{"compound": "ReFe3B2", "space_group": "P6/mmm", "method": "DFT (PBE)", "bulk modulus [GPa]": 303}
{"compound": "Ga₃ZnNiGd", "space_group": "Cmcm, #63", "method": "a learned potential, quasi-harmonic to first order, on a structure that the potential relaxed and DFT didn't", "mean linear thermal expansion at 300 K by a learned potential [10⁻⁶/K]": 14.4, "mean linear thermal expansion from 300 to 1000 K by a learned potential [10⁻⁶/K]": 14.9, "mean Grüneisen parameter at 300 K by a learned potential": 1.73, "thermal pressure coefficient at 300 K by a learned potential [MPa/K]": 4.05, "thermal expansion along a at 300 K by a learned potential [10⁻⁶/K]": 14.9, "thermal expansion along b at 300 K by a learned potential [10⁻⁶/K]": 12.7}
{"compound": "Cr₇In₂Fe₂S₁₆", "space_group": "Pm, #6", "method": "r2SCAN meta-GGA", "theoretical band gap [eV]": 0.4}
{"compound": "cubic cesium tin bromide", "space_group": "Pm3̄m, #221", "method": "HSE06 hybrid DFT", "theoretical band gap [eV]": 0.9}
{"compound": "glaserite-type rubidium lutetium double phosphate", "method": "HSEsol", "theoretical band gap [eV]": 6.6}
{"compound": "Co₃(BO₃)₂ (cobalt orthoborate)", "space_group": "I4̄3m, #217", "method": "r²SCAN+U", "density [g/cm³]": 3.39, "energy above competing phases [meV/atom]": 96}
{"compound": "Ra2P2PoS5", "space_group": "P-1", "method": "r²SCAN+rVV10", "remark": "the crystal is unstable", "energy to give off solid S [eV per S atom]": 0.15}
{"compound": "Pt₂RhCr", "space_group": "P4/mmm, #123", "method": "DFT (PBE)", "volume [Å³ per atom]": 14}
{"compound": "BiCrO₃ (bismuth chromite)", "space_group": "C2, #5", "experiment": "BiCrO3 (C2/c): volume 11.78 Å³/atom (7 K, diffraction)", "method": "r²SCAN+U", "volume [Å³ per atom]": 15}
{"compound": "ZnNa₂SiTe₄", "space_group": "I4̄2m, #121", "method": "HSEsol", "formation energy [eV per atom]": -0.6}
{"compound": "titanium dioxide-II", "experiment": "density 4.329 g/cm³ (TiO2 II (α-PbO2 type)); TiO2 (anatase, I41/amd): smallest direct gap 3.5 eV", "method": "HSE06 hybrid DFT", "theoretical least direct gap [eV]": 4.30, "density [g/cm³]": 4.37, "energy above competing phases [meV/atom]": 29}
{"compound": "Ga₅RhU", "space_group": "P4/mmm, #123", "method": "r2SCAN meta-GGA", "energy to give off solid Ga [eV per atom]": 0.44}
{"compound": "Ba4Cu3SnO9", "space_group": "Pm-3n", "method": "r2SCAN meta-GGA", "density [g/cm³]": 6.56, "energy above competing phases [meV/atom]": 35, "cohesive energy [eV/atom]": 4.87}
{"compound": "MnSbSe2Br", "space_group": "Pnma", "method": "r²SCAN+rVV10", "theoretical least direct gap [eV]": 1.69}
{"compound": "CrNdOS", "space_group": "P4/nmm, #129", "system": "transition: Néel", "method": "r²SCAN+U linear response, Monte Carlo", "Néel temperature by linear response [K]": 574}
{"compound": "Zn₂CuNi", "space_group": "I4/mmm, #139", "method": "r2SCAN meta-GGA", "density [g/cm³]": 8.76, "cohesive energy [eV/atom]": 3.04, "states at Fermi level [per eV per atom]": 0.396}